DFT results

| Crystal | Symmetry | System | Theory | Remark | Result | experiment |
|---|---|---|---|---|---|---|
| MgGeN2 | P3m1 | +3% biaxial strain parallel to (0001) | PBE0 | - | theoretical smallest direct gap 1.750 eV | MgGeN2 (Pna21): band gap = 4.28 eV (film, optical transmittance) |
| SrMg3Ni2O6 | Cm | - | PBE+U | - | net magnetic moment 0.00 μB/atom | - |
| Na2MnO3 | C2/m | - | optB86b-vdW | not the ground state | net magnetic moment 0.50 μB/atom | - |
| Ge3SiO8 | Cmmm | +0.5% biaxial strain parallel to (001) | PET-OMAD-S (machine-learned potential) | - | volume 9.1 Å³/atom | - |